{"compound": "LaBa5", "space_group": "P4/mmm", "method": "r2SCAN", "volume [Å³ per atom]": 58.8}
{"compound": "Al2SeSH2", "space_group": "P1", "method": "r2SCAN", "remark": "doubtful: it includes the strain energy of another functional's geometry", "energy of mixing from AlSeH and AlSH in the P1 structure [meV/atom]": 3.601}
{"compound": "Ru5CoWTa", "space_group": "Immm", "method": "HISS", "calculated band gap [eV]": 0.00}
{"compound": "L10 FeNi", "space_group": "P4/mmm", "method": "optPBE-vdW", "density of states within about 0.2 eV of the Fermi level [states/eV per atom]": 0.645, "mean Fermi velocity [10⁵ m/s]": 4.434, "spin polarisation near the Fermi level [%]": -46.96, "largest spin moment on one atom [μB]": 2.632, "measured": "FeNi (alloy, Fm-3m): ordered moment = 2.6 μB (for Fe, neutron diffuse scattering)"}